Relaxed structures from a DFT study of interstitial Co in Sb2S3 (Pnma)

They can include metastable forms and reference structures, such as a clean host or a free molecule. Learned potentials proposed many of the starting structures, and made any amorphous part.

A periodic cell (CoS36Sb24, charge -1, atomic moments summing to 1.9 μB), relaxed in r2SCAN+rVV10 with forces of up to 0.12 eV/Å left:
61
Lattice="0 0 -11.2231 0 -11.4668 0 -11.522 0 0" pbc="T T T"
Sb -7.715 -10.654 -11.163
Sb -9.505 -6.905 -10.613
Sb -5.891 -6.907 -10.645
Sb -1.935 -6.856 -10.536
S -5.993 -1.212 -10.402
S -1.941 -1.337 -10.325
S -9.474 -1.225 -10.298
S -1.928 -9.141 -9.565
S -9.669 -9.079 -9.444
S -5.691 -9.071 -9.448
Sb -3.533 -2.941 -9.25
Sb -0.283 -2.858 -9.289
Sb -7.689 -2.466 -9.164
S -7.685 -6.213 -8.787
S -0.12 -6.175 -8.672
S -3.654 -6.119 -8.67
Co -1.849 -4.644 -8.172
S -3.783 -0.678 -7.41
S -0.089 -0.656 -7.39
S -7.66 -0.541 -7.379
Sb -7.655 -8.253 -7.304
Sb -11.508 -8.242 -7.181
Sb -3.796 -8.196 -7.171
S -5.72 -3.553 -6.507
S -9.599 -3.536 -6.544
S -1.941 -3.545 -6.259
S -9.571 -7.169 -5.97
S -5.745 -7.136 -5.979
S -1.885 -7.167 -5.809
Sb -9.66 -1.218 -5.731
Sb -5.727 -1.21 -5.745
Sb -1.941 -1.073 -5.737
Sb -7.659 -4.551 -4.851
Sb -11.443 -4.625 -4.716
Sb -3.881 -4.637 -4.685
S -11.519 -10 -4.552
S -7.697 -10.023 -4.638
S -3.888 -9.987 -4.565
S -11.472 -2.339 -3.767
S -7.679 -2.319 -3.812
S -3.866 -2.363 -3.711
Sb -9.584 -8.939 -3.341
Sb -5.819 -8.916 -3.346
Sb -1.941 -8.897 -3.303
S -1.879 -5.254 -2.976
S -9.558 -5.227 -2.976
S -5.796 -5.234 -2.968
S -9.561 -10.95 -1.804
S -5.816 -10.91 -1.799
S -1.935 -10.923 -1.775
Sb -1.911 -3.085 -1.755
Sb -9.544 -3.093 -1.645
Sb -5.794 -3.089 -1.647
S -11.489 -8.017 -1.08
S -3.879 -8.002 -1.07
S -7.683 -7.904 -0.938
S -3.793 -4.221 -0.361
S -11.516 -4.21 -0.325
S -7.675 -4.215 -0.266
Sb -0.024 -10.253 -0.03
Sb -3.888 -10.248 -0.019

A periodic cell (CoS36Sb24, charge -2, atomic moments summing to 1.1 μB), relaxed in r2SCAN+rVV10:
61
Lattice="0 0 -11.2231 0 -11.4668 0 -11.522 0 0" pbc="T T T"
Sb -3.786 -10.124 -11.114
Sb -0.082 -10.137 -11.128
Sb -9.515 -6.911 -10.586
Sb -5.863 -6.92 -10.641
S -6.071 -1.234 -10.46
S -1.966 -1.365 -10.37
Sb -1.886 -6.289 -10.259
S -9.561 -1.328 -10.259
S -1.929 -9.067 -9.522
S -5.677 -9.061 -9.417
S -9.704 -9.046 -9.379
Sb -3.593 -2.921 -9.262
Sb -0.257 -2.79 -9.328
Sb -7.707 -2.537 -9.198
S -7.677 -6.223 -8.753
S -3.701 -6.054 -8.517
S -0.106 -6.089 -8.49
Co -1.86 -4.506 -8.35
S -3.769 -0.715 -7.444
S -0.088 -0.672 -7.446
S -7.652 -0.591 -7.412
Sb -7.659 -8.263 -7.258
Sb -11.52 -8.284 -7.162
Sb -3.772 -8.232 -7.16
S -5.692 -3.573 -6.556
S -9.632 -3.549 -6.614
S -1.907 -3.623 -6.347
S -9.57 -7.22 -5.926
S -5.744 -7.18 -5.944
S -1.89 -7.233 -5.767
Sb -9.618 -1.248 -5.756
Sb -5.727 -1.235 -5.771
Sb -1.915 -1.135 -5.793
Sb -7.673 -4.601 -4.894
Sb -11.478 -4.651 -4.806
Sb -3.884 -4.659 -4.764
S -7.692 -10.078 -4.644
S -0.018 -10.05 -4.496
S -3.872 -10.034 -4.497
S -7.691 -2.327 -3.935
S -11.466 -2.38 -3.793
S -3.845 -2.392 -3.76
Sb -9.588 -9.022 -3.283
Sb -5.81 -8.954 -3.306
Sb -1.939 -8.904 -3.228
S -1.871 -5.263 -3.016
S -9.527 -5.232 -3.032
S -5.826 -5.221 -3.032
S -9.538 -11.023 -1.765
S -5.828 -10.93 -1.759
Sb -1.914 -3.083 -1.829
S -1.924 -10.896 -1.694
Sb -9.526 -3.108 -1.7
Sb -5.813 -3.087 -1.657
S -11.422 -8.004 -1.097
S -3.932 -7.984 -1.099
S -7.69 -7.897 -0.913
S -11.453 -4.185 -0.384
S -3.85 -4.204 -0.441
S -7.661 -4.25 -0.284
Sb -7.674 -10.634 -0.006

A periodic cell (CoS72Sb48, charge -1, atomic moments summing to 1.8 μB), relaxed in r2SCAN+rVV10:
121
Lattice="0 11.4668 -11.2231 0 -11.4668 -11.2231 -11.522 0 -11.2231" pbc="T T T"
Sb -11.519 3.211 -29.66
Sb -9.61 -1.187 -28.073
S -11.493 1.422 -27.002
S -7.71 1.431 -26.979
S -11.521 -2.3 -26.283
S -7.663 -2.277 -26.321
Sb -9.617 2.543 -25.725
S -9.557 -5.139 -25.523
S -9.599 6.276 -25.523
S -9.607 0.537 -24.178
S -5.762 0.534 -24.179
Sb -5.765 -3.175 -24.021
Sb -9.602 -3.118 -23.944
S -7.694 3.45 -23.403
S -11.508 -4.283 -22.76
S -7.681 -4.276 -22.75
S -7.69 7.19 -22.742
Sb -11.483 -10.363 -22.576
Sb -7.653 1.187 -22.428
Sb -3.797 1.207 -22.445
Sb -9.629 -6.978 -21.76
Sb -9.573 4.576 -21.637
Sb -5.753 4.579 -21.64
S -9.591 -1.458 -21.374
S -5.762 -1.451 -21.371
S -1.926 -1.45 -21.373
S -9.606 9.985 -21.357
S -9.609 -9.206 -20.672
S -9.628 2.298 -20.668
S -5.751 2.296 -20.683
S -1.957 2.322 -20.622
Sb -7.662 -2.569 -20.109
Sb -3.838 -2.549 -20.106
Sb -7.678 8.895 -20.092
S -7.692 -6.247 -19.957
S -3.906 -6.245 -19.974
S -11.51 -6.25 -19.934
S -7.683 5.204 -19.898
S -3.862 5.243 -19.894
S -7.677 -0.536 -18.605
S -3.827 -0.521 -18.604
S -0.011 -0.531 -18.593
S -7.689 10.944 -18.603
Sb -7.704 -8.235 -18.433
Sb -7.604 3.109 -18.357
Sb -3.797 3.186 -18.416
S -1.933 -3.456 -17.814
S -9.604 -3.415 -17.806
S -5.759 -3.444 -17.826
S -9.6 8.024 -17.841
S -5.748 8.028 -17.829
S -9.624 4.314 -17.271
S -2.006 -7.195 -17.205
S -9.603 -7.16 -17.139
S -5.803 -7.145 -17.123
S -5.753 4.312 -17.13
S -1.907 4.301 -17.138
Sb -5.761 10.307 -16.854
Sb -1.932 -1.181 -16.83
Sb -9.599 -1.143 -16.828
Sb -5.764 -1.149 -16.845
Sb -3.854 -4.55 -16.073
Sb -11.504 -4.549 -16.05
Sb -7.679 -4.543 -16.051
Sb -7.646 6.925 -16.091
Sb -3.814 6.911 -16.055
Sb -0.013 -4.599 -16.01
S -7.468 1.418 -15.996
S -3.977 -10.059 -15.832
S -3.734 1.412 -15.832
S -11.519 -2.273 -15.082
S -7.687 -2.262 -15.082
S -3.84 -2.294 -15.066
S -3.834 9.186 -15.089
Sb -10.401 3.52 -14.963
Sb -2.01 -8.909 -14.68
Sb -1.91 2.514 -14.557
Sb -5.771 2.574 -14.62
Sb -5.807 -8.935 -14.516
S -5.771 -5.194 -14.301
S -1.921 -5.216 -14.295
S -5.756 6.27 -14.316
S -1.913 6.273 -14.299
Co -8.506 2.111 -14.181
S -1.937 -10.913 -13.027
S -9.581 0.512 -12.966
S -5.774 0.536 -13.012
S -1.921 0.514 -12.991
Sb -9.609 -3.161 -12.77
Sb -5.767 -3.171 -12.775
Sb -1.925 -3.175 -12.805
Sb -1.925 8.305 -12.775
S -7.799 3.323 -12.261
S -3.852 -7.994 -12.175
S -3.818 3.447 -12.196
S -0.01 3.45 -12.198
S -0.045 -8.028 -12.143
S -3.846 -4.277 -11.532
S -3.847 7.186 -11.536
S -0.009 7.189 -11.525
Sb -3.916 1.148 -11.305
Sb -7.755 1.089 -11.184
Sb -0.007 1.182 -11.232
Sb -5.78 4.552 -10.47
Sb -1.946 4.56 -10.513
Sb -1.935 -6.907 -10.433
S -1.91 -1.452 -10.159
S -5.76 -1.454 -10.15
S -5.787 2.291 -9.502
S -1.925 2.335 -9.421
Sb -0.001 -2.552 -8.885
Sb -3.831 -2.546 -8.9
Sb -0.009 8.911 -8.876
S -0.029 5.249 -8.714
S -3.833 -0.515 -7.393
S 0.001 -0.515 -7.388
Sb -0.127 3.159 -7.357
Sb -3.939 3.199 -7.21
S -1.909 -3.43 -6.605
Sb -1.916 -1.151 -5.636
S -0.158 1.45 -4.633

A periodic cell (CoS72Sb48, charge -2, atomic moments summing to 1 μB), relaxed in r2SCAN+rVV10:
121
Lattice="0 11.4668 -11.2231 0 -11.4668 -11.2231 -11.522 0 -11.2231" pbc="T T T"
S -11.481 -0.49 -29.799
Sb -9.501 -1.17 -28.101
Sb -11.459 -4.535 -27.303
S -11.479 1.467 -26.969
S -7.676 1.461 -27.026
S -11.51 -2.263 -26.317
S -7.666 -2.316 -26.282
Sb -9.569 2.624 -25.826
S -9.638 -5.204 -25.533
S -9.499 6.207 -25.435
S -5.752 0.5 -24.215
S -9.553 0.626 -24.243
Sb -5.74 -3.195 -24.06
Sb -9.534 -3.123 -24.051
S -11.488 -8.009 -23.477
S -7.655 3.566 -23.404
S -7.747 -4.288 -22.716
S -11.487 7.209 -22.7
S -7.613 7.201 -22.72
Sb -11.51 -10.254 -22.463
Sb -3.891 1.213 -22.456
Sb -7.809 1.081 -22.43
Sb -9.441 -6.894 -21.799
Sb -5.917 4.576 -21.794
S -9.218 -1.193 -21.747
Sb -9.642 4.582 -21.71
S -5.693 -1.398 -21.357
S -9.645 10.073 -21.359
S -1.915 -1.415 -21.335
S -9.632 2.298 -20.728
S -1.916 2.358 -20.692
S -9.655 -9.059 -20.631
S -5.693 2.418 -20.6
Sb -7.717 -2.456 -20.317
Sb -7.626 8.987 -20.334
Sb -3.823 -2.519 -20.079
S -7.629 -6.237 -19.959
S -7.739 5.238 -19.957
S -3.813 -6.284 -19.927
S -3.66 5.382 -19.812
S -7.791 -0.522 -18.594
S -3.864 -0.484 -18.572
S -7.562 10.93 -18.598
Sb -7.673 -8.27 -18.458
Sb -7.685 3.195 -18.469
Sb -3.813 3.244 -18.446
Sb -0.019 3.244 -18.437
S -5.797 -3.431 -17.822
S -1.907 -3.38 -17.84
S -9.557 8.024 -17.822
S -9.662 -3.543 -17.74
S -5.685 7.917 -17.74
S -9.569 -7.164 -17.178
S -5.742 -7.168 -17.158
S -9.629 4.292 -17.161
S -5.783 4.307 -17.191
S -1.922 -7.166 -17.123
S -1.905 4.245 -17.019
Sb -9.721 -1.228 -16.911
Sb -5.846 -1.165 -16.87
Sb -5.632 10.24 -16.925
Sb -1.913 -1.137 -16.846
Sb -7.716 -4.556 -16.054
Sb -3.891 -4.535 -16.056
Sb -7.624 6.896 -16.064
Sb -11.508 -4.645 -15.964
Sb -3.835 6.814 -15.964
S -3.835 -9.995 -15.761
S -7.684 1.467 -15.808
S -3.876 1.472 -15.751
S -7.691 -2.294 -15.065
S -3.836 -2.252 -15.101
S -11.485 -2.404 -14.912
S -3.875 9.05 -14.901
Sb -5.792 2.633 -14.605
Sb -1.92 2.612 -14.553
Sb -5.758 -8.936 -14.47
Sb -1.924 -8.898 -14.484
Sb -9.61 2.542 -14.49
S -1.917 -5.188 -14.35
S -5.714 -5.182 -14.299
S -5.854 6.198 -14.215
S -1.907 6.173 -14.173
S -1.928 -10.917 -12.952
Sb -1.903 -3.105 -12.952
S -9.606 0.509 -12.998
S -5.827 0.641 -13.019
S -1.926 0.557 -13.037
Sb -9.635 -3.179 -12.839
Sb -5.818 -3.084 -12.799
Sb -1.929 8.257 -12.795
S -3.882 -8.006 -12.244
S -7.704 3.542 -12.204
S -3.839 3.471 -12.249
S -0.011 3.466 -12.245
S -3.802 -4.235 -11.611
S -0.03 -4.247 -11.612
S -3.872 7.2 -11.479
Sb -3.841 1.197 -11.271
Sb -0.072 1.189 -11.261
Sb -7.623 1.107 -11.212
S -6.117 -1.2 -10.512
Sb -5.706 4.591 -10.482
Sb -1.912 4.588 -10.487
Sb -1.914 -6.832 -10.437
S -1.889 -1.369 -10.34
S -1.924 2.281 -9.551
S -5.737 2.299 -9.514
Sb -3.563 -2.902 -9.266
Sb -0.239 -2.907 -9.235
Sb -0.001 8.942 -8.862
S -0.035 5.187 -8.703
S -0.154 -6.088 -8.593
Co -1.914 -4.499 -8.323
S -3.73 -0.69 -7.386
S -0.114 -0.706 -7.385
Sb -3.837 3.179 -7.134
Sb -0.01 3.179 -7.146
S -1.922 -3.616 -6.299
Sb -1.922 -1.135 -5.704
S -0.012 1.462 -4.533

A periodic cell (CoS72Sb48, charge -4, atomic moments summing to 0.6 μB), relaxed in r2SCAN+rVV10:
121
Lattice="0 11.4668 -11.2231 0 -11.4668 -11.2231 -11.522 0 -11.2231" pbc="T T T"
S -11.442 -0.499 -29.826
Sb -9.549 -1.159 -28.103
Sb -11.507 -4.53 -27.274
S -7.752 1.475 -27.091
S -11.501 1.479 -26.987
S -11.518 -2.252 -26.326
S -7.652 -2.339 -26.261
Sb -9.562 2.646 -25.898
S -9.637 -5.218 -25.546
Sb -5.73 2.504 -25.538
S -5.875 0.393 -24.253
S -9.569 0.66 -24.246
Sb -5.705 -3.214 -24.064
Sb -9.511 -3.095 -24.088
S -11.386 -8.074 -23.571
S -11.514 3.485 -23.405
S -7.631 3.538 -23.361
S -7.735 -4.305 -22.752
S -11.469 7.145 -22.707
S -7.648 7.098 -22.583
Sb -7.711 1.014 -22.528
Sb -3.724 1.285 -22.247
Sb -9.471 -6.901 -21.811
S -9.174 -1.258 -21.837
Sb -5.882 4.527 -21.803
Sb -9.62 4.571 -21.561
S -5.676 -1.452 -21.39
S -1.846 -1.477 -21.401
S -9.604 10.014 -21.363
S -1.897 2.324 -20.795
S -9.702 -9.027 -20.599
S -9.63 2.29 -20.628
S -5.618 2.414 -20.55
Sb -7.694 -2.515 -20.357
Sb -7.649 8.965 -20.18
Sb -3.797 -2.544 -20.067
Sb -11.502 8.919 -20.083
S -3.799 -6.25 -19.895
S -7.647 -6.242 -19.946
S -7.683 5.19 -19.898
S -3.714 5.511 -19.65
S -7.801 -0.499 -18.724
S -3.783 -0.46 -18.68
S -7.574 10.945 -18.581
Sb -7.643 -8.295 -18.41
Sb -7.678 3.123 -18.409
Sb -3.758 3.3 -18.418
Sb -0.012 3.359 -18.434
S -5.74 -3.381 -17.957
S -9.737 -3.463 -17.866
S -1.901 -3.37 -17.859
S -9.547 8.018 -17.814
S -5.693 7.938 -17.724
S -5.746 4.273 -17.157
S -9.547 -7.157 -17.145
S -5.742 -7.168 -17.147
S -1.922 -7.146 -17.097
S -9.598 4.26 -17.143
Sb -5.907 -1.101 -16.995
S -1.898 4.304 -16.959
Sb -9.689 -1.193 -16.944
Sb -1.979 -1.125 -16.872
Sb -5.633 10.231 -16.842
Sb -7.658 -4.534 -16.106
Sb -7.632 6.879 -16.053
Sb -11.446 -4.548 -16.02
Sb -3.94 -4.472 -16.038
Sb -3.793 6.822 -15.955
S -7.592 1.445 -15.872
S -3.811 1.457 -15.759
S -3.839 -10.002 -15.677
S -7.711 -2.17 -15.343
S -3.88 -2.165 -15.16
S -11.411 -2.319 -14.964
S -3.868 9.079 -14.924
Sb -5.78 2.595 -14.667
Sb -1.902 2.617 -14.521
Sb -1.933 -8.904 -14.4
S -1.969 -5.147 -14.354
S -9.387 -5.176 -14.267
S -5.812 -5.019 -14.346
Sb -9.66 2.502 -14.326
S -5.822 6.176 -14.218
S -1.858 6.221 -14.212
S -9.482 0.414 -13.014
S -5.788 0.634 -12.992
S -1.895 0.573 -12.999
S -1.917 -10.911 -12.876
Sb -1.974 -3.072 -12.908
Sb -9.463 -3.184 -12.715
Sb -1.843 8.261 -12.741
Sb -6.152 -2.818 -12.633
S -3.965 -8.079 -12.321
S -7.702 3.533 -12.183
S -3.811 3.492 -12.215
S -0.023 -4.175 -11.654
S -3.793 -4.259 -11.6
S -3.814 7.181 -11.505
Sb -7.668 1.103 -11.284
Sb -3.8 1.227 -11.228
Sb -0.004 1.209 -11.22
Sb -0.101 -10.195 -11.069
Sb -1.881 4.584 -10.517
S -1.974 -1.358 -10.365
S -6.126 -1.261 -10.448
Sb -5.69 4.605 -10.384
Sb -1.944 -5.872 -10.275
S -5.712 2.322 -9.454
S -1.911 2.299 -9.516
Sb -3.592 -2.878 -9.204
Sb -0.249 -2.756 -9.133
S -0.031 5.198 -8.651
S -0.054 -5.933 -8.431
Co -1.882 -4.37 -8.297
S -0.206 -0.633 -7.442
S -3.772 -0.685 -7.349
Sb -3.828 3.201 -7.128
Sb -0.004 3.175 -7.105
S -1.908 -3.584 -6.287
Sb -1.917 -1.093 -5.683
S -0.03 1.467 -4.465

A periodic cell (CoS72Sb48, charge +3), relaxed in r2SCAN+rVV10:
121
Lattice="0 11.4668 -11.2231 0 -11.4668 -11.2231 -11.522 0 -11.2231" pbc="T T T"
Sb -11.47 3.195 -29.679
Sb -9.681 -1.116 -28.149
S -11.458 1.425 -27.078
S -7.675 1.456 -26.964
S -11.484 -2.279 -26.398
S -7.71 -2.227 -26.383
Sb -9.606 2.544 -25.721
S -9.593 -5.178 -25.527
S -9.647 6.278 -25.528
S -9.585 0.501 -24.219
S -5.747 0.525 -24.211
Sb -9.626 -3.186 -23.944
Sb -5.787 -3.192 -23.949
S -11.498 -8.044 -23.435
S -7.702 3.431 -23.442
S -7.705 -4.333 -22.729
S -7.655 7.233 -22.744
Sb -7.645 1.155 -22.468
Sb -3.843 1.186 -22.463
Sb -11.435 1.128 -22.449
Sb -9.486 -6.964 -21.736
Sb -9.695 4.516 -21.742
Sb -5.802 4.59 -21.692
S -1.978 -1.473 -21.455
S -5.772 -1.478 -21.443
S -9.605 -1.449 -21.358
S -9.657 9.973 -21.368
S -9.522 -9.259 -20.751
S -9.677 2.22 -20.763
S -5.782 2.325 -20.689
S -1.907 2.322 -20.682
Sb -3.87 -2.575 -20.166
Sb -7.69 -2.565 -20.131
S -7.553 -6.409 -19.963
S -11.432 -6.263 -19.972
Sb -11.51 -2.407 -19.961
S -7.768 5.207 -19.973
S -3.842 5.256 -19.954
Sb -7.788 8.995 -19.909
S -3.832 -6.328 -19.835
S -3.864 -0.538 -18.659
S -0.087 -0.525 -18.669
S -7.641 -0.518 -18.639
S -7.684 11.082 -18.598
Sb -3.845 3.189 -18.532
Sb -7.734 3.204 -18.44
Sb -7.651 -8.354 -18.283
S -9.504 8.135 -18.083
S -9.716 -3.342 -18.007
S -1.956 -3.459 -17.853
S -5.769 -3.453 -17.844
S -5.777 8.09 -17.843
S -9.558 -7.164 -17.162
S -5.807 4.277 -17.199
S -1.878 4.267 -17.203
S -5.776 -7.181 -17.07
S -1.894 -7.183 -17.068
S -9.636 4.309 -17.147
Sb -5.759 -1.16 -16.89
Sb -1.945 -1.169 -16.905
Sb -9.563 -1.13 -16.88
Sb -5.849 10.316 -16.776
Sb -3.883 -4.517 -16.223
Sb -3.851 6.948 -16.076
Sb -7.713 -4.581 -16
Sb -0.039 -4.599 -16.003
S -3.844 1.506 -15.95
Sb -7.653 6.917 -16.048
S -7.736 1.425 -15.838
S -3.839 -9.987 -15.723
S -7.732 -2.276 -15.127
S -3.854 -2.322 -15.11
S -3.869 9.202 -15.078
Sb -5.787 2.619 -14.753
Sb -1.891 2.619 -14.768
Sb -5.754 -8.88 -14.464
Sb -1.927 -8.878 -14.454
Sb -9.594 2.542 -14.488
S -5.822 -5.206 -14.358
S -1.878 -5.205 -14.352
S -5.805 6.27 -14.35
S -1.93 6.262 -14.359
S -5.784 0.448 -13.273
S -1.876 0.434 -13.299
S -1.937 -10.942 -12.984
S -9.617 0.495 -12.985
Sb -5.765 -3.178 -12.865
Sb -1.945 -3.178 -12.853
Sb -9.61 -3.186 -12.724
Sb -1.952 8.265 -12.75
S -3.827 3.432 -12.479
S -3.842 -8.008 -12.216
S -7.598 3.35 -12.196
S -0.068 3.371 -12.216
Sb -3.818 1.093 -12.005
S -3.844 -4.291 -11.614
S -3.873 7.098 -11.564
S -0.05 -4.222 -11.503
S -0.033 7.13 -11.522
Sb -0.033 -10.321 -11.241
Sb -7.759 1.106 -11.206
Sb -1.871 -6.881 -10.462
Sb -5.65 4.35 -10.366
Sb -1.999 4.363 -10.358
S -5.415 -1.154 -10.182
S -2.161 -1.206 -10.148
Co -3.804 0.472 -9.674
S -5.578 2.009 -9.381
S -2.058 2.032 -9.362
Sb -3.853 -2.564 -8.885
Sb -0.069 8.881 -8.947
S -0.104 5.067 -8.734
S -3.833 -0.434 -7.476
S -0.02 -0.38 -7.329
Sb -0.016 3.116 -7.06
Sb -3.832 3.132 -7.039
S -1.937 -3.374 -6.589
Sb -1.879 -1.137 -5.535
Sb -0.049 -4.538 -4.846
S -0.002 1.461 -4.504
S -0.013 -2.238 -3.904

A periodic cell (CoS72Sb48, charge +1, atomic moments summing to 1.9 μB), relaxed in r2SCAN+rVV10:
121
Lattice="0 11.4668 -11.2231 0 -11.4668 -11.2231 -11.522 0 -11.2231" pbc="T T T"
S -11.517 -0.519 -29.822
Sb -9.606 -1.172 -28.069
Sb -11.509 -4.571 -27.298
S -7.683 1.445 -27.01
S -11.515 -2.302 -26.316
S -7.656 -2.289 -26.306
Sb -9.609 2.537 -25.749
S -9.588 -5.216 -25.55
S -9.599 6.253 -25.53
S -9.62 0.51 -24.229
S -5.776 0.505 -24.227
Sb -9.598 -3.205 -24.018
Sb -5.77 -3.174 -24.034
S -7.69 3.422 -23.458
S -11.521 -4.296 -22.753
S -7.689 -4.295 -22.755
S -7.661 7.169 -22.753
S -11.471 7.142 -22.713
Sb -7.714 1.148 -22.489
Sb -11.463 -10.307 -22.431
Sb -3.912 1.16 -22.432
Sb -9.61 -6.923 -21.711
Sb -9.588 4.54 -21.69
Sb -5.753 4.544 -21.706
S -9.609 -1.45 -21.385
S -5.762 -1.456 -21.368
S -1.912 -1.512 -21.379
S -9.585 10.008 -21.367
S -9.621 -9.213 -20.744
S -9.598 2.276 -20.705
S -5.744 2.255 -20.738
S -1.92 2.261 -20.705
Sb -11.519 -2.586 -20.17
Sb -7.685 -2.557 -20.123
Sb -3.849 -2.561 -20.079
Sb -11.496 8.903 -20.075
Sb -7.664 8.91 -20.119
S -11.519 -6.274 -19.955
S -7.713 -6.28 -19.957
S -7.649 5.185 -19.951
S -3.84 5.192 -19.953
S -3.848 -6.259 -19.943
S -11.514 5.208 -19.94
S -11.507 -0.504 -18.668
S -7.678 -0.527 -18.6
S -3.829 -0.518 -18.601
S -7.669 10.94 -18.598
Sb -7.692 -8.279 -18.398
Sb -11.507 3.19 -18.422
Sb -7.667 3.186 -18.39
Sb -3.833 3.186 -18.406
Sb -0.002 3.186 -18.411
S -9.628 -3.431 -17.805
S -5.769 -3.44 -17.828
S -1.914 -3.441 -17.837
S -9.582 8.025 -17.826
S -5.721 8.034 -17.8
S -5.785 -7.169 -17.163
S -1.922 -7.181 -17.166
S -9.58 4.296 -17.159
S -1.917 4.287 -17.157
S -9.608 -7.172 -17.143
S -5.751 4.295 -17.139
Sb -9.563 -1.159 -16.849
Sb -5.74 -1.17 -16.847
Sb -1.914 -1.177 -16.837
Sb -5.785 10.308 -16.848
Sb -7.697 -4.559 -16.081
Sb -3.84 -4.57 -16.076
Sb -7.649 6.904 -16.077
Sb -3.807 6.894 -16.023
S -3.858 -9.998 -15.816
S -7.68 1.445 -15.786
S -3.836 1.439 -15.787
S -0.001 1.438 -15.789
S -11.509 1.469 -15.814
S -7.692 -2.286 -15.088
S -3.835 -2.301 -15.094
S -11.486 -2.289 -15.017
S -3.859 9.179 -15.016
Sb -1.923 -8.886 -14.589
Sb -5.768 -8.924 -14.513
Sb -9.599 2.543 -14.509
Sb -5.756 2.537 -14.524
Sb -1.92 2.527 -14.512
S -5.765 -5.214 -14.33
S -1.916 -5.221 -14.324
S -1.91 6.243 -14.27
S -5.749 6.253 -14.307
Co -1.91 10.09 -14.265
S -1.925 -10.95 -13.075
S -9.592 0.502 -13.005
S -5.744 0.507 -13.007
S -1.92 0.503 -12.998
Sb -9.578 -3.174 -12.807
Sb -5.754 -3.205 -12.792
Sb -1.916 -3.198 -12.808
Sb -1.913 8.179 -12.599
S -3.828 -8.071 -12.244
S -0.016 -8.073 -12.247
S -7.673 3.421 -12.24
S -3.839 3.427 -12.226
S 0.001 3.429 -12.224
S -3.832 -4.298 -11.53
S -3.876 7.143 -11.49
Sb -7.658 1.147 -11.272
Sb -3.834 1.161 -11.243
Sb -0.014 1.163 -11.243
Sb -1.919 -6.94 -10.472
Sb -5.77 4.539 -10.471
Sb -1.918 4.535 -10.456
S -5.743 -1.452 -10.161
S -1.915 -1.469 -10.186
S -5.766 2.275 -9.487
S -1.921 2.277 -9.467
Sb -3.83 -2.585 -8.945
S -3.842 -0.504 -7.443
Sb -3.854 3.19 -7.202
S -1.914 -3.414 -6.587
Sb -1.912 -1.076 -5.849
Sb -0.01 -4.576 -4.797

A periodic cell (CoS72Sb48, charge -3), relaxed in r2SCAN+rVV10:
121
Lattice="0 11.4668 -11.2231 0 -11.4668 -11.2231 -11.522 0 -11.2231" pbc="T T T"
S -11.493 -0.485 -29.851
Sb -9.484 -1.148 -28.149
Sb -11.465 -4.524 -27.303
S -7.737 1.476 -27.115
S -11.512 1.455 -27.022
S -7.654 -2.284 -26.354
Sb -9.577 2.619 -25.915
S -9.62 -5.169 -25.566
S -9.505 6.22 -25.478
S -9.561 0.651 -24.27
S -5.84 0.441 -24.247
Sb -5.737 -3.184 -24.086
Sb -9.517 -3.052 -24.061
S -11.42 -8.023 -23.579
S -7.665 3.554 -23.44
S -11.516 -4.166 -22.898
S -7.735 -4.278 -22.759
S -7.633 7.194 -22.755
S -11.496 7.205 -22.748
Sb -7.716 1.074 -22.537
Sb -3.75 1.327 -22.308
Sb -9.459 -6.902 -21.87
Sb -5.916 4.563 -21.868
S -9.226 -1.233 -21.789
Sb -9.667 4.601 -21.645
S -1.926 -1.45 -21.385
S -5.712 -1.413 -21.391
S -9.657 10.062 -21.393
S -1.923 2.399 -20.782
S -9.655 2.317 -20.709
S -9.693 -9.024 -20.632
S -5.67 2.448 -20.621
Sb -7.718 -2.507 -20.37
Sb -7.651 8.973 -20.356
Sb -3.834 -2.536 -20.111
S -7.644 -6.237 -19.977
S -7.722 5.23 -19.976
S -3.805 -6.259 -19.941
S -3.751 5.496 -19.7
S -7.798 -0.543 -18.646
S -3.878 -0.485 -18.628
S -7.579 10.939 -18.642
Sb -7.703 3.182 -18.453
Sb -3.804 3.272 -18.482
Sb -0.04 3.273 -18.478
Sb -7.662 -8.282 -18.443
S -5.799 -3.432 -17.856
S -1.924 -3.38 -17.88
S -9.581 8.034 -17.858
S -9.685 -3.521 -17.774
S -5.684 7.948 -17.782
S -9.582 -7.163 -17.203
S -5.75 -7.155 -17.177
S -9.623 4.31 -17.185
S -5.786 4.294 -17.2
S -1.929 -7.129 -17.138
S -1.92 4.249 -17.028
Sb -9.705 -1.209 -16.934
Sb -5.873 -1.149 -16.924
Sb -1.925 -1.13 -16.907
Sb -5.657 10.251 -16.922
Sb -7.726 -4.557 -16.097
Sb -3.905 -4.523 -16.086
Sb -7.646 6.908 -16.101
Sb -3.846 6.83 -16.018
S -7.643 1.469 -15.883
S -3.862 1.455 -15.79
S -3.831 -9.989 -15.729
S -7.714 -2.283 -15.126
S -3.848 -2.242 -15.124
S -0.004 -2.244 -15.118
S -3.879 9.077 -14.962
S -11.495 -2.392 -14.946
Sb -5.807 2.613 -14.681
Sb -1.927 2.589 -14.567
Sb -5.723 -8.951 -14.374
Sb -1.928 -8.89 -14.439
S -1.928 -5.159 -14.361
Sb -9.649 2.526 -14.385
S -5.747 -5.165 -14.337
S -5.866 6.217 -14.263
S -1.929 6.192 -14.215
Sb -1.921 -3.043 -13.022
S -9.549 0.456 -13.019
S -5.811 0.637 -13.048
S -1.923 0.553 -13.04
S -1.922 -10.884 -12.906
Sb -9.635 -3.177 -12.862
Sb -5.853 -3.056 -12.839
Sb -1.921 8.275 -12.825
S -3.954 -8.03 -12.356
S -3.83 3.481 -12.255
S -0.016 3.487 -12.252
S -7.715 3.551 -12.217
S -3.851 -4.163 -11.669
S -3.878 7.203 -11.523
Sb -7.64 1.084 -11.304
Sb -3.83 1.216 -11.262
Sb -0.031 1.222 -11.262
Sb -0.073 -10.153 -11.114
Sb -1.925 4.573 -10.567
S -6.137 -1.222 -10.543
S -1.917 -1.341 -10.35
Sb -5.711 4.599 -10.428
Sb -1.926 -6.03 -10.221
S -1.929 2.297 -9.564
S -5.722 2.306 -9.502
Sb -3.588 -2.825 -9.212
Sb -0.251 -2.833 -9.214
Sb -0.008 8.936 -8.883
S -0.052 5.216 -8.714
S -0.096 -5.972 -8.478
Co -1.921 -4.378 -8.339
S -3.727 -0.67 -7.399
S -0.112 -0.674 -7.409
Sb -0.01 3.207 -7.158
Sb -3.836 3.207 -7.146
S -1.92 -3.592 -6.329
Sb -1.916 -1.107 -5.711
Sb 0 -4.634 -4.783
S -0.024 1.485 -4.511
